Calculated properties

compound  symmetry  case  theory  remark  result  observed
tetragonal BiOBr  P4/nmm  sheet, 3 layers  DFT (r2SCAN)  -  theoretical E_gap 2.62 eV  bulk BiOBr (P4/nmm): optical gap = 2.84 eV (Tauc plot)
Be2Si2As3P  Pm  neutral As vacancy (site 2 of 3), 32-atom cell  DFT (PBEsol)  -  mean density of states in a window of roughly ±0.4 eV centred on EF 0.121 states/eV per atom  -
orthorhombic CsTlP2S6  Imm2, no. 44  -  DFT (PBE)  -  electron effective mass m* 0.75 m_0  -
triclinic BiSbSeTe2  P1, no. 1  neutral selenium self-interstitial, 30-site supercell, all Δμ = 0 relative to the elemental phases  PET-OMAD-S+D3(BJ) (machine-learned potential)  -  formation energy 1.46 eV  -
cubic Ti4Co4Sb3As  P-43m, no. 215  -  DFT (PBE)  -  birefringence Δn (ne − no) 0.000  -
orthorhombic In4GaSb3P2  Imm2, no. 44  -  DFT (PBEsol)  -  average nearest-neighbor distance around Sb (CN = 4) 2.777 Å  -
tungsten  -  -  SCAN  -  mean density of states in a window of roughly ±0.4 eV centred on EF 0.438 states/eV per atom  -
orthorhombic B3As2Sb(100) surface  Imm2, no. 44  t_film = 3.5 Å  MACE-MPA-0 (machine-learned potential)  -  surface energy σ 0.74 J/m^2  -
monoclinic LaYNb2O8  C2, no. 5  substitutional titanium on the niobium site (site 2 of 2), 1 in every 4 substituted  WC  -  ΔE_sub 1.50 eV  -
rhombohedral InGa3Sb4  R3m, no. 160  -  DFT (LDA)  doubtful: it includes the strain energy of another functional's geometry  E_form -0.08 eV atom⁻¹  -
SnSi2CGe2  P1  -  DFT (r2SCAN)  -  lattice parameter a 3.754 Å; b-axis length 7.579 Å; lattice constant c 8.522 Å  -
Td-WSe2  Pmn21  sheet, 1 layer  optB86b-vdW  -  workfunction 5.09 eV  WSe2 (P63/mmc): work function = 3.95 eV (monolayer, film, UPS)